Calculated properties

| Compound | Space group | Method | Remark | Volume [Å³/atom] | expt. |
|---|---|---|---|---|---|
| BiScTe3Y3 | Amm2 | r2SCAN | - | 28.9 | - |
| AlNb2TaV2 | C2/m | mBEEF | - | 15.8 | - |
| Sr2CeAu6Ge6 | Fmmm | r2SCAN | - | 21.0 | - |
| Se4TeZr | C2/m | HSE06+D3 | - | 27.1 | - |
| Cu4GeLa2P2Sb | I212121 | r2SCAN | - | 18.3 | - |
| NbSe8TaY2 | C2 | r2SCAN | - | 24.9 | - |
| NiAs-type BaO | - | r2SCAN | - | 20.5 | - |
| B2MoV | Pmc21 | r2SCAN+SOC | - | 9.7 | - |
| CaO3 | Aea2 | MACE-MPA-0+D3(BJ) (machine-learned potential) | - | 12.3 | - |
| Ir4Rh | I4/m | PET-OMAD-S (machine-learned potential) | - | 13.9 | - |
| AuNRhSr2 | P4/mmm | HSE06 | - | 22.0 | - |
| Co2Ge | P4/nmm | r2SCAN+rVV10 | - | 12.1 | - |
| Y4Cd2MgZnAs4O4 | I-42m | r2SCAN+D3(BJ)-ATM | - | 18.1 | - |
| InS3Si | P-31m | rev-vdW-DF2 | - | 21.9 | - |
| InRbS2 | R-3m | SevenNet-l3i5 (machine-learned potential) | - | 26.0 | InRbS2 (C2/c): volume 29.33 Å³/atom (diffraction) |
| HfSi2Ta2Ti | Pmc21 | MACE-MPA-0 (machine-learned potential) | - | 16.6 | - |
| GeO5Sc2 | C2/c | MACE-MPA-0 (machine-learned potential) | - | 13.0 | volume 12.69 Å³/atom (diffraction) |
| AgPdV2 | C2/m | r2SCAN | - | 14.4 | - |
| RbCdSbBr5Cl | P1 | PET-OMat-S (machine-learned potential) | - | 39.0 | - |
| alpha-CrO4Sr2 | I4/mmm | SevenNet-l3i5 (machine-learned potential) | - | 13.4 | CrO4Sr2 (Pna21): volume 14.80 Å³/atom (diffraction) |
| EuFe2Si2 | I4/mmm | PBEsol | doubtful | 15.1 | - |
| AgH4Tl3 | Imm2 | r2SCAN | - | 17.8 | - |
| Cu3Pt3Ti2 | R32 | PET-OMat-S (machine-learned potential) | - | 14.5 | - |
| FeIr6Mn | P4/mmm | PBEsol | - | 13.3 | - |